Simulation summary

formula & space group & case & method & remark & result & measured \\
\hline
Li2CoGeS4 & Pc, no. 7 & neutral S self-interstitial, periodic cell with 32 atoms & HISS & - & theoretical widest gap near the Fermi level 3.117 eV; theoretical gap between filled and empty levels 3.117 eV; net spin moment of the cell 10 μB; largest spin moment on one atom 2.592 μB & - \\
Na3PoF & Pm-3m, no. 221 & - & HSE06 & - & theoretical widest gap near the Fermi level 2.185 eV; theoretical gap between filled and empty levels 2.185 eV & - \\
InAl4As3Sb2 & Cm, no. 8 & neutral Sb vacancy (site 2 of 2), periodic cell with 30 atoms & HSE06 & doubtful & theoretical widest gap near the Fermi level 0.351 eV & - \\
chalcopyrite zinc germanium diarsenide & I-42d, no. 122 & - & HSE06 & - & theoretical widest gap near the Fermi level 1.040 eV; theoretical gap between filled and empty levels 1.040 eV & band gap = 1.15 eV \\
Cs2TiF4Cl2 & C2/m, no. 12 & substitutional Br on the Cl site, sublattice concentration 1/8 & MS0 & - & theoretical widest gap near the Fermi level 3.637 eV; theoretical gap between filled and empty levels 3.637 eV & - \\
ScSiSe3 & - & substitutional Ge on the Si site in a sheet, sublattice concentration 1/8 & HSE06 & - & theoretical widest gap near the Fermi level 2.153 eV; theoretical gap between filled and empty levels 2.153 eV & - \\
β-dialuminium titanium pentaoxide & - & substitutional Ca on the Ti site, sublattice concentration 1/6 & DD-RSH-CAM & - & theoretical widest gap near the Fermi level 6.059 eV; theoretical gap between filled and empty levels 6.059 eV & - \\
Li4Ca3Si2N6 & C2/m & - & PBEsol+D3(BJ) & - & theoretical widest gap near the Fermi level 2.194 eV; theoretical gap between filled and empty levels 2.194 eV & - \\
tetragonal lanthanum orthovanadate & - & - & HSE06 & - & theoretical widest gap near the Fermi level 4.584 eV; theoretical gap between filled and empty levels 4.584 eV & LaVO4 (P21/c): optical gap = 3.4 eV (roughly, from a Tauc plot that assumes an indirect gap, at room temperature, by diffuse reflectance, on a polycrystal) \\
SnGe2Si9 & Cm & Mg substituting for Sn, 1 in 4 & HSE06 & - & theoretical widest gap near the Fermi level 0.463 eV; theoretical gap between filled and empty levels 0.463 eV & - \\
Ba3InSe4Cl & I4/mcm, no. 140 & neutral Ba vacancy (9-fold site), periodic cell with 36 atoms & DD-PBE0 & - & theoretical widest gap near the Fermi level 2.873 eV; largest spin moment on one atom 0.173 μB & - \\
In2Ga2PAs3 & Cmm2, no. 35 & substitutional Cd on the In site, sublattice concentration 1/8 & HSE06 & - & theoretical widest gap near the Fermi level 0.733 eV; theoretical gap between filled and empty levels 0.000 eV & - \\
HfTi2GeO8 & Pm, no. 6 & - & GW (G0W0@r2SCAN) & - & theoretical widest gap near the Fermi level 5.226 eV; theoretical gap between filled and empty levels 5.226 eV & - \\
magnesium molybdate (MgMoO4) & C2/c, no. 15 & substitutional F on the O site (2-fold site), sublattice concentration 1/24 & HSE06+D3(BJ) & doubtful & theoretical widest gap near the Fermi level 2.258 eV & MgMoO4 (C2/m): optical gap = 4.97 eV (the energy at which the edge's Urbach tails converge, from 100 to 500 K, by optical absorption, on a single crystal) \\
K6MnTe4 & P63mc & Ga substituting for Mn, 1 in 4 & PBE0 & - & theoretical widest gap near the Fermi level 1.349 eV; net spin moment of the cell 16 μB; largest spin moment on one atom 4.614 μB & - \\
3R-copper aluminum dioxide & - & substitutional Rh on the Al site, sublattice concentration 1/7 & HSE06 & - & theoretical widest gap near the Fermi level 3.455 eV; theoretical gap between filled and empty levels 3.455 eV & - \\
Pb5SSe3Te & I4mm, no. 107 & neutral Pb vacancy (next to 5 Se and 1 Te), periodic cell with 30 atoms & LDA & - & theoretical widest gap near the Fermi level 0.357 eV; theoretical gap between filled and empty levels 0.000 eV & - \\
BaCoSO & P21/m, no. 11 & substitutional Na on the Ba site, sublattice concentration 1/8 & BEEF-vdW & doubtful & theoretical widest gap near the Fermi level 0.409 eV & undoped BaCoSO (Cmcm): band gap = 1.3 eV (single crystal, 295 K, optical conductivity from reflectance) \\
PbZnS2 & P3m1 & neutral Pb vacancy (3-fold site), 32-atom cell & BEEF-vdW & doubtful: the moment doesn't fit the electron count, so bands are partly filled on this k-mesh & theoretical widest gap near the Fermi level 0.203 eV; theoretical gap between filled and empty levels 0.000 eV & - \\
NaBeAs & P63/mmc & Pb substituting for Na, 1 in 8 & PBEsol & - & theoretical widest gap near the Fermi level 0.861 eV; theoretical gap between filled and empty levels 0.000 eV & - \\
Ba2HfSe4 & P21/m, no. 11 & substitutional Zr on the Hf site, sublattice concentration 1/4 & HSE06 & - & theoretical widest gap near the Fermi level 2.926 eV; theoretical gap between filled and empty levels 2.926 eV & - \\
Mg2GeSi2O8 & C2/m & - & HSE06 & - & theoretical widest gap near the Fermi level 5.319 eV; theoretical gap between filled and empty levels 5.319 eV & - \\
CdZnTe2 & C2, no. 5 & substitutional In on the Cd site (site 2 of 3), sublattice concentration 1/9 & SG4 & - & theoretical widest gap near the Fermi level 0.736 eV; theoretical gap between filled and empty levels 0.000 eV & - \\
Y2SSe2 & Cmcm, no. 63 & - & optPBE-vdW & - & theoretical widest gap near the Fermi level 0.629 eV; theoretical gap between filled and empty levels 0.629 eV & - \\
Fr2AgBiCl6 & Fm-3m, no. 225 & neutral Fr vacancy, periodic cell with 30 atoms & HSE06 & - & theoretical widest gap near the Fermi level 2.836 eV; theoretical gap between filled and empty levels 0.000 eV & - \\
Ga4AlP3As2 & Cm & Sb substituting for As (next to 4 Ga), 1 in 6 & HSE06 & - & theoretical widest gap near the Fermi level 1.989 eV; theoretical gap between filled and empty levels 1.989 eV & - \\
Ta2GeO6 & Cc, no. 9 & substitutional Bi on the Ge site, sublattice concentration 1/4 & HSE06 & - & theoretical widest gap near the Fermi level 3.239 eV; theoretical gap between filled and empty levels 0.000 eV & - \\
NaCrSe2 & P-3m1 & - & PBEsol & - & theoretical widest gap near the Fermi level 0.741 eV; theoretical gap between filled and empty levels 0.741 eV & - \\
Mg2CoWO6 & R3 & neutral Li interstitial, 40-atom cell & HSE03 & - & theoretical widest gap near the Fermi level 2.747 eV; theoretical gap between filled and empty levels 0.131 eV; net spin moment of the cell 11 μB; largest spin moment on one atom 2.649 μB & - \\
ytterbium dibromide (YbBr2) & Pbcn, no. 60 & - & HSE06 & 4f levels left out & theoretical widest gap near the Fermi level 5.691 eV; theoretical gap between filled and empty levels 5.691 eV & - \\
barium metastannate (BaSnO3) & P4/mmm, no. 123 & ε_biaxial = -3%, strain plane (001) & PBEsol & - & theoretical widest gap near the Fermi level 1.323 eV; theoretical gap between filled and empty levels 1.323 eV & unstrained BaSnO3 (cubic perovskite, Pm-3m): band gap = 3.17 eV (single crystal, 5 K, optical absorption) \\
Cu3Nb2O8 & P-1, no. 2 & substitutional Cl on the O site (site 3 of 4), dopant: Cl, 12.5% & r2SCAN & not the ground state & theoretical widest gap near the Fermi level 1.152 eV; theoretical gap between filled and empty levels 0.000 eV & Cu3Nb2O8 (P-1): band gap = 2.5 eV (film, 145 nm, 295 K, UV-vis absorption edge) \\